Computed values

PBE+U gives GdNi3Sn6 [Pmmn] an a-axis length of 4.157 Å, a cell length b of 7.879 Å and a c of 12.79 Å.
r²SCAN predicts that KBe2BO3F2 [R32] (at p = 5 GPa) has an atomic volume of 9.8 Å^3/atom. In experiments on KBe2BO3F2 (R32) at ambient pressure, the volume is 11.78 Å³/atom (diffraction).
PBE+D3 predicts that cristobalite-type BAsO4 has a calculated electronic band gap of 4.53 eV.
PBE predicts that PdTeSe [C2/m] has a minimum first-shell distance around Pd of 2.569 Å and a maximum distance from Pd to its first-shell neighbors of 2.705 Å.
PBE+D3(BJ) gives WS2 [P63/mmc] (+2% biaxial strain in the (0001) plane) an a-axis length of 3.217 Å, a c of 12.05 Å, a ρ_calc of 7.624 g/cm3, a mean nearest-neighbour (NN) spacing of 2.421 Å, a minimum first-shell distance around W of 2.421 Å and a maximum distance from W to its first-shell neighbors of 2.421 Å. In experiments on unstrained WS2 (hexagonal 2H, P63/mmc), a = 3.153, c = 12.343 Å (powder, 300 K, X-ray PDF refinement). In experiments on unstrained WS2 (hexagonal, P63/mmc), the density is 7.6 g/cm³ (298 K).
PBE predicts that TlGaPAs [R3m] (remark: doubtful) has a mean density of states in a window of roughly ±0.2 eV centred on E_F of 0.059 states/eV per atom.
mBJ gives RbCd2AsTe [I-4m2] (in the RbCd2AsSe lattice) (remark: doubtful: the gap is so narrow that the bands may be crossed or inverted) a calculated electronic band gap of 0.10 eV.
LDA predicts that 4H-SiC has an atomic volume of 10.3 Å^3/atom. Measurements on SiC (R3m) find a volume of 10.33 Å³/atom (diffraction).